According to PET-OMat-S (machine-learned potential), full-Heusler MnCo₂Al (-0.75% biaxial strain in the (001) plane) has an E(ε) − E(0) of 1.198 meV per atom and an average in-plane stress (tensile positive) of -2.227 GPa.
According to GGA-PBEsol, Zr₆GeSi in P-6m2 has a formation energy of -0.4 eV/atom.
According to AK13, Zn₅HgTe₆ in P1 has an absorption edge at α = 10 μm⁻¹ of 1.901 eV, a R(589 nm) of 39.65 %, a refractive index at 589 nm of 4.172, an Im(ñ) at 589 nm of 0.949, a refractive index at 193 nm of 1.436 and an Im(ñ) at 193 nm of 2.173.
At the HSE06 hybrid DFT level, Li₃VO₄ in I-42m shows a computed direct band gap of 5.902 eV. In the lab, Li3VO4 (Pmn21) shows an optical gap of 3.87 eV (single crystal, UV-visible transmission edge).